| formula | symmetry | system | experimental value | method | remark | maximum zone-center phonon frequency (no LO-TO splitting) [cm-1] |
|---|---|---|---|---|---|---|
| Zn2GaAl3O8 | R-3m | - | - | PET-MAD-S 1.6 (machine-learned potential) | without LO-TO splitting | 741 |
| In3GaP3As | Cm | (001) in-plane biaxial strain of +2.4% | - | r²SCAN | without LO-TO splitting | 332 |
| cubic LaFeO3 | Pm-3m | - | LaFeO3 (Pnma): highest zone-centre phonon = 641.9 cm⁻¹ (powder, 80 K, Raman) | BLYP | without LO-TO splitting | 585 |
| Nb2PdSi2 | Immm | uniaxial [100] strain of +0.75% | - | HSE06 | without LO-TO splitting | 493 |
| Sn2Si3Ge5 | R3m | - | - | LDA | without LO-TO splitting | 394 |
| B2 TiRu | - | under +6.75% shear between [001] and [110] | - | vdW-DF2 | without LO-TO splitting | 220 |
| Y2PdSn3 | Cm | - | - | PBEsol | without LO-TO splitting | 212 |
| InAl3P3As | Pmm2 | external pressure of 4.5 GPa | - | PBEsol | without LO-TO splitting | 461 |
| VO | P4/nmm | under +1.5% shear between [100] and [001] | - | HSEsol | without LO-TO splitting | 533 |
| Mg2AsP7 | P1 | -2% biaxial strain in the (001) plane | - | r²SCAN | without LO-TO splitting | 488 |
| Al4Ge | I4/m | - | - | r²SCAN | without LO-TO splitting | 303 |
| Cs2KRbPt2C4 | Cm | (010) in-plane biaxial strain of -1% | - | PET-OMat-S (machine-learned potential) | without LO-TO splitting | 1831 |